At the AK13 level, Cd3ZnHg2O6 in C2/m, #12 (C2/m order with 33% unlike pairs) shows a calculated band gap of 1.00 eV.
At the DFT (PBEsol) level, PtNiGeSi in P4mm, #99 shows a lowest optical phonon at the zone centre (negative if imaginary) of 126.3 cm⁻¹.
According to DFT (PBEsol), ScGa in Pnma, #62 has a volume of 19.3 Å³/atom. As measured, ScGa (Cmcm) has a volume of 19.98 Å³/atom (diffraction).
At the r2SCAN meta-GGA level, La4AsTe7 in P-4m2, #115 shows a formation energy of -1.58 eV/atom.
According to r2SCAN meta-GGA, MnFe2PdNi2 in P4mm, #99 has a net magnetic moment of 1.94 μB/atom.
According to SevenNet-0+D3(BJ) (machine-learned potential), ScSiS3 in R-3, #148 has a volume of 20.4 Å³/atom.
At the r2SCAN meta-GGA level, BiSbTe3 in R3m, #160 shows a calculated band gap of 0.00 eV.
At the r2SCAN meta-GGA level, Sc5Pb3 in P63/mcm shows a volume of 24.3 Å³/atom. Experimentally, Sc5Pb3 (P63/mcm) has a volume of 23.90 Å³/atom (diffraction).
According to DFT-LDA, PtNi5Al6 in Cmmm, #65 has a density of states within about 0.4 eV of the Fermi level of 0.419 states/eV per atom.
At the r2SCAN+D4 level, kyanite (Al2SiO5) in P-1 shows a mean electron effective mass of 0.42 m_e.
According to PBEsol+SOC, NiTa2Cl12 in P-1, #2 (-3.6% uniaxial strain along [100]) has a largest spin moment on one atom of 1.394 μB and a largest orbital moment on one atom, in size of 0.145 μB.
At the HISS level, C34H54S2 in P-1, #2 shows a calculated band gap of 3.84 eV.
At the rev-vdW-DF2 level, Ta2GaCl6 in C2/m, #12 shows a density of states within about 0.2 eV of the Fermi level of 0.164 states/eV per atom.
At the DFT (PBEsol) level, NbMnAs in P-62m, #189 (remark: not the ground state; doubtful: the cell's symmetry or starting geometry may have kept it from a lower structure; without LO-TO splitting) shows a highest zone-center phonon frequency of 299 cm-1.
According to RS-DDH, cubic perovskite PbZrO3 has a calculated smallest direct gap of 3.522 eV and a median energy of the optical transitions of 7.072 eV.
At the r2SCAN meta-GGA level, Co4Pd3Ru in Immm, #71 shows a net magnetic moment of 1.36 μB/atom.
According to PBEsol+DMFT, Pb2NbTaO6 in P4/mmm (at 8 GPa) has a largest lasting moment of a d shell in the paramagnet of 0.211 μB, a largest instantaneous moment of a d shell of 1.512 μB and a mass enhancement of the quasiparticles of 1.129.
At the HSE06 hybrid DFT level, K2Cd2STeSe in Cm, #8 (-1.5% biaxial strain in the (001) plane) shows a volume of 31.7 Å³/atom.
At the SCAN+rVV10 level, NpNi2 in R-3m, #166 shows a calculated band gap of 0.00 eV.
At the PET-OMat-S (machine-learned potential) level, Sc3Ag3ReSe8 in R-3m shows a shear modulus (Hill average) of 8.27 GPa, a Young's modulus (Hill average) of 23.51 GPa, an elastic constant C11 of 81.42 GPa, an elastic constant C12 of 28.31 GPa, an elastic constant C13 of 38.75 GPa and an elastic constant C33 of 70.77 GPa.
At the rev-vdW-DF2 level, C2H6N4Se2 in P21/c, #14 (at 4.5 GPa) (remark: doubtful: it relaxed to a cell whose proportions differ from the given one's by over 8%) shows a volume of 9.6 Å³/atom.
At the DFT (PBEsol) level, Tl3AsS3 in R3m, #160 (-0.8% biaxial strain in the (0001) plane) shows a strain normal to the (0001) plane of 0.935 %.
According to HSE06 hybrid DFT, Sr2CuWO6 in C2/m, #12 has a calculated band gap of 3.16 eV.
At the PET-OMat-S (machine-learned potential) level, Sc3Ag3MnSe8 in R-3m, #166 shows a lowest optical phonon at the zone centre (negative if imaginary) of -26.61 cm⁻¹.